First-principles data

At the HSE06 level, Ca2Mg(CO3)3 (P31c) shows a computed smallest direct band-gap energy E_g,dir of 7.16 eV. According to HSE06, Ag₂MnGeS₄ (I4̄, No. 82) has a computed smallest direct band-gap energy E_g,dir of 2.34 eV, a bandgap calculated with spin–orbit coupling (SOC) of 2.33 eV, a ρ_calc of 4.35 g/cm3 and an E_hull (compound itself excluded from the hull) of -9 meV/atom. At the HSE06 level, Zn4SeS3 (R3m) shows a computed smallest direct band-gap energy E_g,dir of 2.72 eV. At the HSE06 level, Ag₂SnF₇ (C2/c, No. 15) shows a computed smallest direct band-gap energy E_g,dir of 2.33 eV. According to HSE06, Sr₃AsP₂ (P6̄2m, No. 189) has a computed smallest direct band-gap energy E_g,dir of 1.79 eV. At the r²SCAN+rVV10 level, TlGe3SbTe5 (R3m) shows a computed smallest direct band-gap energy E_g,dir of 0.55 eV. According to HSE06, Sr6Mg7H26 (C2/m) has a computed smallest direct band-gap energy E_g,dir of 4.32 eV. At the HSE06 level, KAgSe (P4/nmm, No. 129) shows a computed smallest direct band-gap energy E_g,dir of 1.43 eV. At the HSE06 level, InAsS (Pnma, No. 62) shows a computed smallest direct band-gap energy E_g,dir of 1.63 eV. At the HSE06 level, CePa₂O₇ (R3̄m, No. 166) shows a computed smallest direct band-gap energy E_g,dir of 3.23 eV, a ρ_calc of 8.92 g/cm3 and an E_hull (compound itself excluded from the hull) of 0 meV/atom. According to HSE06, CuZn₂AlTe₄ (I4̄2m, No. 121) has a computed smallest direct band-gap energy E_g,dir of 2.19 eV and a bandgap calculated with spin–orbit coupling (SOC) of 1.94 eV. According to HSE06, half-Heusler YPdSb has a computed smallest direct band-gap energy E_g,dir of 1.32 eV. According to r²SCANh, Zn2Sn2SbAs3 (C2) has a computed smallest direct band-gap energy E_g,dir of 0.59 eV, a ρ_calc of 5.58 g/cm3 and an E_hull (compound itself excluded from the hull) of 16 meV/atom. At the HSE06 level, ZnVP₂S₆ (C2, No. 5) shows a computed smallest direct band-gap energy E_g,dir of 3.05 eV. According to HSE06, Rb2Te2 (Pbam) has a computed smallest direct band-gap energy E_g,dir of 1.74 eV. According to HSE06, Ba₂Bi₂O₅ (P2₁/c, No. 14) has a computed smallest direct band-gap energy E_g,dir of 3.00 eV and a bandgap calculated with spin–orbit coupling (SOC) of 2.81 eV. According to HSE06, AgPt₂Se₃ (P3̄m1, No. 164) has a computed smallest direct band-gap energy E_g,dir of 0.68 eV and a bandgap calculated with spin–orbit coupling (SOC) of 0.50 eV. According to r²SCAN+D4, ScAsTe (Pnma, No. 62) has a computed smallest direct band-gap energy E_g,dir of 0.37 eV. According to HSE06, Cs₂NaTlF₆ (Fm3̄m, No. 225) has a computed smallest direct band-gap energy E_g,dir of 5.66 eV. At the HSE06 level, SrCaF4 (Cmc21) shows a computed smallest direct band-gap energy E_g,dir of 8.12 eV and a bandgap calculated with spin–orbit coupling (SOC) of 8.12 eV. According to r²SCANh, TiVO₄ (C222₁, No. 20) has a computed smallest direct band-gap energy E_g,dir of 1.45 eV, a ρ_calc of 4.05 g/cm3 and an E_hull (compound itself excluded from the hull) of 25 meV/atom. According to r²SCAN+U+rVV10, Li₄Sn₃V₅O₁₆ (P1, No. 1) has a computed smallest direct band-gap energy E_g,dir of 0.89 eV. According to HSE06, Föppl-structure Li₂O₂ has a computed smallest direct band-gap energy E_g,dir of 4.44 eV. In experiments on Li2O2 (P63/mmc), the optical gap is 3.0 eV (powder, 295 K, UV/Vis diffuse reflectance). According to HSE06, hilgardite-1A (Ca₂B₅O₉Cl·H₂O) (P1, No. 1) has a computed smallest direct band-gap energy E_g,dir of 7.07 eV.